| Crystal | Symmetry | Case | Functional | Remark | Average volume per atom [Å³/atom] | observed |
|---|---|---|---|---|---|---|
| In4NSb3 | Pmm2 | - | HSE03+SOC | - | 29.0 | - |
| SbSeBr | R3m | - | LDA | - | 28.4 | - |
| TiCoRhCu | F-43m | - | MACE-MPA-0 (machine-learned potential) | - | 13.1 | - |
| ScIr2Ga2 | I4/mmm | - | PBEsol | - | 16.7 | - |
| Th2N2Se | P-3m1 | under uniaxial strain of -1% in the [1-100] direction | r2SCAN | - | 20.3 | - |
| B2 ScRu | Pm-3m | - | HSE06 | - | 16.2 | volume = 16.43 Å³/atom (diffraction) |
| CaAuAs | P-6m2 | - | PBEsol | - | 22.2 | - |
| WRh6Sn | P4/mmm | - | PBEsol | - | 14.4 | - |
| TiPt | P21/m | - | PBEsol | - | 15.1 | TiPt (Pm-3m): volume = 16.26 Å³/atom (diffraction) |
| PdNi2Ga | P4/mmm | - | HSE06 | doubtful: it relaxed to a cell whose proportions differ from the given one's by over 8% | 12.9 | - |
| YSc2AlN4 | Pmmm | - | r²SCAN+SOC | - | 11.5 | - |
| Sc4Mo4Sn3Ge | I4mm | - | PET-OMat-S (machine-learned potential) | - | 19.9 | - |
| CrGaNb2O8 | C2/m | - | HSE06 | - | 12.6 | - |
| Hf3CN2 | P-62m | - | PET-OMAD-S (machine-learned potential) | - | 12.0 | - |
| SrZn2Ga3 | P6/mmm | - | LDA | - | 18.5 | - |
| GaAl6P7 | R3m | - | LDA | - | 20.0 | - |
| La3TlIn | Imm2 | - | r2SCAN | - | 32.7 | - |
| TaN | P-62m | - | r2SCAN | - | 11.4 | volume = 11.34 Å³/atom (diffraction) |
| Hf2ZrIn9 | Fmmm | - | PET-OMat-S (machine-learned potential) | - | 22.8 | - |
| Ca3Sr3As4P2 | P-62m | - | r2SCAN | - | 27.9 | - |
| Hf2NbIn | Cmmm | - | PBEsol | - | 20.3 | - |
| HgSc4As4Se | R3m | under uniaxial strain of -3% in the [11-20] direction | r2SCAN | - | 28.3 | - |
| Sc3HfN4 | Cmmm | - | PBEsol | - | 11.2 | - |
| BaZnAg2Ga | I4mm | - | AM05 | - | 22.6 | - |
| Pb2SiC | P3m1 | - | PBEsol | - | 20.8 | - |
| Ag3TaTe4 | P-43m | - | PBEsol | - | 31.4 | - |
| CdZn5S4Te2 | Cm | - | r2SCAN | - | 23.3 | - |
| CaZrIr2Al | I-4m2 | - | PET-OMat-S (machine-learned potential) | - | 20.5 | - |
| Hf2VMo2 | R-3m | - | PBEsol | - | 16.8 | - |
| WMoSiGe3 | Cm | - | PBEsol | - | 14.5 | - |
| Ti2ZrRh | P4/mmm | - | PBEsol | - | 16.7 | - |
| Sc2CH2 | P-3m1 | - | HSE06+D3(BJ) | - | 10.3 | - |